Computed values

β-AgGaO2; HSE06; cell volume per atom 13.8 Å3/atom; vs experiment: volume 13.59 Å³/atom (293 K, diffraction)